Calculated properties

Hf3TiO8 (P-43m) was studied in optB88-vdW, where its mean atomic volume equals 10.8 Å³/atom.

YScInN3 (P3m1) was studied in GGA-PBEsol, where its mean atomic volume equals 12.7 Å³/atom.

Within GGA-PBEsol, YNbO4 (I-4m2) (-1.2% (100) biaxial strain) is found to have a mean atomic volume of 14.3 Å³/atom. When unstrained YNbO4 (C2/c) is measured, the volume is 12.22 Å³/atom (diffraction).

Within GGA-PBE, Sc2O3 (P-3m1) is found to have a mean atomic volume of 11.3 Å³/atom. In the lab, Sc2O3 (Ia-3) shows a volume of 11.96 Å³/atom (diffraction).

CdZnO2 (Cm) (-4.5% (001) biaxial strain) was studied in MACE-MPA-0 (machine-learned potential), where its mean atomic volume equals 14.0 Å³/atom.

Within LAK, BaCdFeH6 (F-43m) is found to have a mean atomic volume of 11.5 Å³/atom.

Cu6Ir3Pt (P-6m2) (at a pressure of 2 GPa) was studied in SevenNet-0 (machine-learned potential), where its mean atomic volume equals 13.4 Å³/atom.

Within revPBE+D3(BJ), InAlPSb (Pmm2) is found to have a mean atomic volume of 26.6 Å³/atom.

Within GGA-PBEsol, TaNbO5 (Pmmm) is found to have a mean atomic volume of 13.7 Å³/atom.

PbZrO2Se (P4/mmm) (at a pressure of 10 GPa) was studied in LDA, where its mean atomic volume equals 16.7 Å³/atom.

SrCaTi2O6 (I4mm) was studied in GGA-PBE, where its mean atomic volume equals 12.3 Å³/atom.

delafossite AgInO2 was studied in MACE-MPA-0+D3(BJ) (machine-learned potential), where its mean atomic volume equals 15.1 Å³/atom. As measured, it has a volume of 14.63 Å³/atom (diffraction).